Computed values

With SCAN, we obtain for Cd4S3Se (P3m1) a volume per atom of 26 Å3/atom.

Calculations on W3Mo2Si10 (C2/m) (+1% uniaxial strain along [001], other dimensions held) with vdW-DF-C09 yield a calculated VBM–CBM gap of 0.0 eV.

Calculations on Pt2VSe6 (P-3m1) with DFT-LDA yield a magnetic moment per atom of 0.1 μB/atom.

With r²SCAN, we obtain for SrNa2SiS4 (P-42_1m) a volume per atom of 28 Å3/atom.

With GGA-PBEsol, we obtain for HfTa4C5 (C2/m) (+3% shear strain between [010] and [001]) a mean NN distance of 2.202 angstrom, a minimum distance from C to its nearest neighbors of 2.196 angstrom and a longest C bond length in the first coordination shell of 2.291 angstrom.

Calculations on HfSiC2 (P3m1) (shear strain of +2.25% between the [1-100] and [0001] directions) with GGA-PBE yield an E_strained − E_unstrained of 0.363 meV/atom and a shear stress τ of 0.402 GPa.

With rev-vdW-DF2, we obtain for ScLiF4 (R-3m) a calculated min. direct gap of 5.926 eV.

Calculations on BiLiO2 (R-3m) with r²SCAN yield a hole effective mass m_h* harmonically averaged over directions of 1.181 m_0.

Calculations on Ta2O5 (Cmmm) (-2% uniaxial deformation along [010]) with PET-OMAD-S (machine-learned potential) yield a volume per atom of 14 Å3/atom. In the lab, unstrained Ta2O5 (Pmmm) shows a volume of 12.73 Å³/atom (diffraction).

Calculations on rhombohedral CsGeBr3 (R3m) (-1% biaxial strain in the (0001) plane) with GGA-PBE yield a calculated min. direct gap of 1.477 eV.

Calculations on Nb2TaC3 (R32) (-1.5% uniaxial deformation along [0001]) with GGA-PBEsol yield a minimum optical phonon frequency ω_min at the Γ point (imaginary modes negative) of 161.0 1/cm.

Calculations on KLiCu2Te2 (P-3m1) with WC yield a formation enthalpy of -0.5 eV/atom.

Calculations on Sc4BN5 (C2/m) with GGA-PBE (remark: doubtful: it includes the strain energy of another functional's geometry) yield a formation enthalpy of -1.1 eV/atom.

Calculations on Pb2TiSnO6 (Fm-3m) with r²SCAN yield a calculated VBM–CBM gap of 3.1 eV.

With r²SCAN, we obtain for ordered Mg0.125Zn0.875S0.75Se0.25 (P3m1) (-1.5% isotropic strain within the (0001) plane) a conduction-band effective mass of 0.19 m_0.

With PET-OMat-S (machine-learned potential), we obtain for ordered MoSe0.5Te1.5 (P3m1) (remark: doubtful: it includes the strain energy of another functional's geometry) a formation enthalpy of -0.4 eV/atom.